{"compound": "Li4Ni3Ti3Sb2O16", "space_group": "Cm, no. 8", "method": "r2SCAN+U", "atomic volume [Å³/atom]": 10.4}
{"compound": "Sr8Y4CuW3O24", "space_group": "I4/mmm, no. 139", "method": "r2SCAN+U+rVV10", "atomic volume [Å³/atom]": 14.2}
{"compound": "Hf3Ni4As4", "space_group": "Pm", "method": "r2SCAN", "atomic volume [Å³/atom]": 15.8}
{"compound": "D019 La3Al", "method": "r2SCAN", "atomic volume [Å³/atom]": 30.9}
{"compound": "MgZnTe2 (magnesium zinc telluride)", "space_group": "Pmn2_1, no. 31", "method": "r2SCAN+rVV10", "atomic volume [Å³/atom]": 30.7}
{"compound": "Mn-Fe-Sn compound MnFeSn4", "space_group": "I422, no. 97", "method": "r2SCAN", "atomic volume [Å³/atom]": 20.0}
{"compound": "Na4RhO4 (sodium rhodium oxide)", "space_group": "I4/m, no. 87", "method": "r2SCAN", "atomic volume [Å³/atom]": 13.2}
{"compound": "Hf3CoN (hafnium cobalt nitride)", "space_group": "Cmcm, no. 63", "method": "r2SCAN", "atomic volume [Å³/atom]": 15.4}
{"compound": "Y(OH)2Cl", "space_group": "P21/m", "method": "r2SCAN+rVV10", "atomic volume [Å³/atom]": 11.6}
{"compound": "CePd2Al2", "space_group": "P4/nmm", "method": "r2SCAN", "atomic volume [Å³/atom]": 19.3, "experiment": "volume = 19.09 Å³/atom (293 K, diffraction)"}
{"compound": "NiRh2Te4 (nickel rhodium telluride)", "space_group": "C2/m, no. 12", "method": "r2SCAN", "atomic volume [Å³/atom]": 21.7}
{"compound": "BiSb (bismuth antimonide)", "space_group": "R3m, no. 160", "method": "r2SCAN+rVV10", "atomic volume [Å³/atom]": 33.2}